First-principles data

1. rhombohedral ordered Sn₀.₂Si₀.₈C (R3m, No. 160), neutral Cu interstitial defect, 30-atom supercell, elemental reference states: PBE+D3(BJ) (remark: doubtful: it includes the strain energy of another functional's geometry) formation energy 5.4 eV
2. WSe2, neutral Se vacancy in a sheet, 36-atom cell, W-rich: WC (remark: doubtful: it includes the strain energy of another functional's geometry) formation energy 2.0 eV
3. IrPt2PdSi4 (Pm), In substituting for Si (site 3 of 4), 1 in 16: DFT-LDA density of states within about 0.4 eV of the Fermi level 0.221 states/eV per atom
4. ZrSnS4 (Imma): DFT-LDA calculated band gap 0.2 eV
5. (010) orthorhombic Mo₂NbTi surface (Imm2, No. 44), film 8.9 angstroms in thickness: DFT (PBE) density of states within about 0.2 eV of the Fermi level 1.120 states/eV per atom
6. orthorhombic Ga₂Se₃TeTl₂ (Fmm2, No. 42): DFT (PBEsol) mean distance from Se to its 2 nearest neighbours 2.445 Å
7. 3R-MoS₂, nanosheet, 2-layer-thick film: DFT (r2SCAN) (remark: doubtful) ionization energy 5.5 eV; vs experimental value: MoS2 (2H monolayer, P63/mmc): ionisation energy = 6.02 eV (monolayer, UPS)
8. orthorhombic IrNiSi₂ (Pmc2₁, No. 26): MACE-MPA-0 (machine-learned potential) shear modulus (Hill average) 75.62 GPa, Young's modulus (Hill average) 198.7 GPa
9. Al₂CuMg, thin (001)-oriented layer, thickness ~11 Å, Ga replacing the outermost Al atoms: DFT-LDA work function 4.6 eV
10. (110) HP3-S₂Si surface, film 10.0 angstroms in thickness: HSE06@PBE calculated smallest direct gap 3.605 eV
11. tetragonal N₅Nb₄ (I4/m, No. 87): RPBE (remark: doubtful: it includes the strain energy of another functional's geometry) formation energy -0.9 eV per atom
12. (110) NaCl-type HRb surface, film 6.3 angstroms in thickness: r2SCAN+rVV10 (remark: doubtful: it includes the strain energy of another functional's geometry) surface energy 0.3 J/m²